{"formula": "Mn₂SnPb₃", "sg": "Fmm2", "case": "biaxial ε∥ = +2.4%, (001) plane", "xc": "DFT (PBEsol)", "net moment [μB per atom]": 1.06}
{"formula": "CoNiCu₆", "sg": "P4/mmm", "xc": "DFT (r2SCAN)", "net moment [μB per atom]": 0.22}
{"formula": "YFeIn", "sg": "C2/m", "xc": "DFT (LDA)", "net moment [μB per atom]": 0.14}
{"formula": "K₂VCl₃F", "sg": "Immm", "case": "ferromagnetic (001) planes stacked antiferromagnetically", "xc": "hybrid DFT (HSE06)", "net moment [μB per atom]": 0.00}
{"formula": "Sr₂ScRuO₆", "sg": "P1̄", "xc": "hybrid DFT (HSE06)", "net moment [μB per atom]": 0.30}
{"formula": "VFe", "sg": "P4/mmm", "experimental value": "VFe (Pm-3m): net moment = 0.41 μB/atom (roughly)", "xc": "LDA (VWN)", "net moment [μB per atom]": 0.40}
{"formula": "Ti2IrCo", "sg": "R-3m", "xc": "OFR2", "net moment [μB per atom]": 0.00}
{"formula": "Mn₂B₃", "sg": "Cmcm", "case": "ferromagnetic (001) planes stacked antiferromagnetically", "xc": "DFT (PBEsol)", "net moment [μB per atom]": 0.00}